Computed values

Pt3S4Se2 (space group P-3m1), Bi substituting for Pt (next to 3 S and 3 Se), 8.33% Bi by r2SCAN+rVV10 => theoretical gap between filled and empty levels 0.000 eV
manganese cobalt sulfide (MnCoS₂) (space group P3̄m1, no. 164), (101̄0) face, film thickness 5.7 Å by PBE => net moment 0.3 μB/atom
Li-Mg-Bi compound Li₄MgBi₃ (space group I4/mmm, no. 139) by r2SCAN (remark: doubtful: the cell and its end members may not have kept one structure) => energy of mixing from LiBi and LiMg in the P4/mmm structure -38.90 meV/atom
MoWTe4 (space group C2/m) by r2SCAN+rVV10 (remark: doubtful) => hole mass (harmonic mean over directions) 1.337 m_e
Sn4Se7S (space group P3m1) by r2SCAN+D3(BJ) => density 5.660 g/cm³, mean distance to the nearest neighbour 2.671 Å, lattice constant a 7.607 Å, lattice constant c 6.203 Å, mean distance from S to its 3 nearest neighbours 2.604 Å, mean distance from Se to its 3 nearest neighbours 2.707 Å
Zn3S2Se (space group P3m1) by PBEsol => volume 20 Å³/atom
Ta₃Ge₂Si₄ (space group C2, no. 5) by PET-OMat-S (machine-learned potential) => energy of formation -0.4 eV/atom
AlGa3O6 (space group Cm) by PBE0@PBE => theoretical band gap 4.9 eV; vs experimental value: Al0.5Ga1.5O3 (alloy, monoclinic beta, C2/m): band gap = 5.15 eV (film, XPS energy loss onset)
hafnium zirconium oxide (HfZrO₄) (space group Pmmn, no. 59), (100) face, film thickness 5.4 Å by PBE => electron affinity 2.1 eV
B1 NbC, (001) face, film thickness 13.3 Å by PBEsol => surface energy 1.6 J/m2; vs experimental value: NbC (Fm-3m): mean surface energy = 2.35 J/m²
Ta-Nb compound Ta₃Nb (space group Fm3̄m, no. 225) by PET-MAD-S 1.6 (machine-learned potential) => energy of formation 0.0 eV/atom
cadmium tin oxide (CdSn₃O₄), Ag atom occupying a Sn lattice site (AgSn) (site 2 of 2) in a sheet, 16.7% Ag substitution by r2SCAN (remark: doubtful) => work function 5.2 eV